DFT results

| crystal | space group | method | volume [Å³ per atom] | measured |
|---|---|---|---|---|
| TaB2 | Cmmm | PET-OMAD-S (machine-learned potential) | 9.0 | TaB2 (P6/mmm): volume 8.93 Å³/atom (diffraction) |
| GaAlNAs | P3m1 | r²SCAN | 16.1 | - |
| Ti2NbVSi8 | C222 | PET-OMAD-S (machine-learned potential) | 13.6 | - |
| Mg3ZnSi4O12 | C2 | r2SCAN+D3(BJ)-ATM | 13.8 | - |
| BeVMn | Ama2 | MACE-MPA-0 (machine-learned potential) | 10.7 | - |
| Mo3Ru | Fm-3m | GGA-PBE | 15.4 | - |
| ordered Mg0.25Cd0.75O | P3m1 | GGA-PBEsol | 15.2 | - |
| Ti2Ag | I4/mmm | EAM (force field) | 17.9 | - |
| rock-salt GeC | - | PET-OMat-S (machine-learned potential) | 10.5 | - |
| PdNiGe2 | P2_1/m | MACE-MPA-0 (machine-learned potential) | 15.1 | - |
| In2GaAlO6 | R3 | AM05 | 11.1 | - |
| half-Heusler HfNiSn | - | r²SCAN | 18.6 | volume 18.77 Å³/atom (diffraction) |
| Ru5Rh | C2/m | PET-OMat-S (machine-learned potential) | 13.8 | - |
| akimotoite (MgSiO3) | R-3 | SevenNet-0 (machine-learned potential) | 9.1 | volume 8.75 Å³/atom (diffraction) |
| TiTaRe2 | Fm-3m | GGA-PBE | 15.8 | - |
| FeB-type HfSi | Pnma | GGA-PBEsol | 16.8 | volume 16.97 Å³/atom (diffraction) |
| In5P2As2Sb | Imm2 | MACE-MPA-0+D3(BJ) (machine-learned potential) | 28.6 | - |
| ScInN2 | P4/mmm | LDA | 11.7 | - |
| rock-salt HfC | - | PET-MAD-S 1.6 (machine-learned potential) | 12.5 | - |
| Pb4CdTe5 | I4/m | GGA-PBEsol | 32.1 | - |
| Ti4C3N | R-3m | MACE-MPA-0 (machine-learned potential) | 10.0 | - |
| Fe5Co | Cmmm | MEAM (force field) | 11.7 | - |
| zircon-type YAsO4 | - | GGA-PBEsol | 13.1 | volume 12.40 Å³/atom (diffraction) |
| antifluorite Na2S | Fm-3m | MACE-MPA-0 (machine-learned potential) | 23.7 | volume 23.39 Å³/atom (diffraction) |
| 3R-MoS2 | R3m | SevenNet-l3i5+D3(BJ) (machine-learned potential) | 17.3 | volume 17.61 Å³/atom (diffraction) |
| TiSnO4 | I-4m2 | MACE-MPA-0 (machine-learned potential) | 13.0 | - |
| MnCo3Pt2Ni2 | C2/m | SevenNet-0 (machine-learned potential) | 12.4 | - |
| Sc2Ni2Sn | P4/mbm | GGA-PBE | 17.2 | volume 17.00 Å³/atom (diffraction) |
| monoclinic CoAs2 | - | PET-OMat-S (machine-learned potential) | 15.7 | volume 15.42 Å³/atom (diffraction) |
| GaBi | P4/nmm | MACE-MPA-0 (machine-learned potential) | 27.9 | - |
| GaInS3 | R-3 | PET-MAD-S 1.6 (machine-learned potential) | 20.1 | - |
| Au3Cu | P4/mmm | EAM (force field) | 15.4 | Au3Cu (Pm-3m): volume 17.07 Å³/atom (diffraction) |